Calculated properties

When CdHgZn2S4 (space group R3m) is calculated with DFT-HSE06, the cell volume per atom is 22.7 Å^3/atom. We ran DFT-HSE06 on Mg2Zn3S4Te (space group R3m) (-0.75% biaxial strain in the (0001) plane) and found that its theoretical lowest direct band-gap energy E$_{dir}$ is 1.107 eV, its total energy per atom referenced to zero strain is 0.952 meV/atom and its average in-plane normal stress (+ tensile, − compressive) is -0.900 GPa. We ran DFT-PBEsol on ordered Sn$_{0.25}$Ge$_{0.625}$Si$_{0.125}$ (space group P3m1) (-3% [0001] uniaxial strain) and found that its total energy per atom referenced to zero strain is 8.736 meV/atom and its uniaxial tensile stress (negative in compression) is -3.776 GPa. When CoNi (space group R$\bar{3}$m) is calculated with DFT-HSE06, the magnetic moment per atom is 1.50 μB per atom. Measurements on CoNi (alloy, Fm-3m) find a saturation moment per atom of 1.235 μB (magnetic induction). When Co2N (space group Pnnm) is calculated with r2SCAN+SOC, the mean density of states in a window of roughly ±0.2 eV centred on E$_{F}$ is 0.806 states/eV per atom. When GaAlSe2 (space group Pnma) (on the lattice of GaAlTe2) is calculated with DD-r2SCANH (remark: doubtful: a control may not isolate what it is meant to, or may not be quite as described), the theoretical lowest direct band-gap energy E$_{dir}$ is 2.674 eV. We ran DFT-HSE06 on Ir$_{2}$Al$_{3}$ (space group I4/mmm) (remark: without LO-TO splitting) and found that its top zone-centre optical mode is 425 1/cm. We ran N12 on TaTiVSi$_{6}$ (space group Fmm2) and found that its ΔE$_{f}$ is -0.66 eV atom⁻¹. When SrAl2PtPb (space group I4mm) is calculated with BEEF-vdW (remark: doubtful: it includes the strain energy of another functional's geometry), the ΔE$_{f}$ is -0.57 eV atom⁻¹. We ran DFT-HSE06 on SrMg2H6 (space group P-31m) (-0.75% biaxial strain in the (11-20) plane) and found that its minimum optical phonon frequency ω$_{min}$ at the Γ point (imaginary modes negative) is 108.7 1/cm. When ordered Sn$_{0.5}$Ge$_{0.5}$ (space group P$\bar{6}$m2) (+0.75% [0001] uniaxial strain) is calculated with DFT-HSE06, the theoretical energy band gap is 0.00 eV. When Mg2Zn3Se5 (space group R3m) is calculated with DFT-PBEsol, the ΔE$_{f}$ is -0.87 eV atom⁻¹.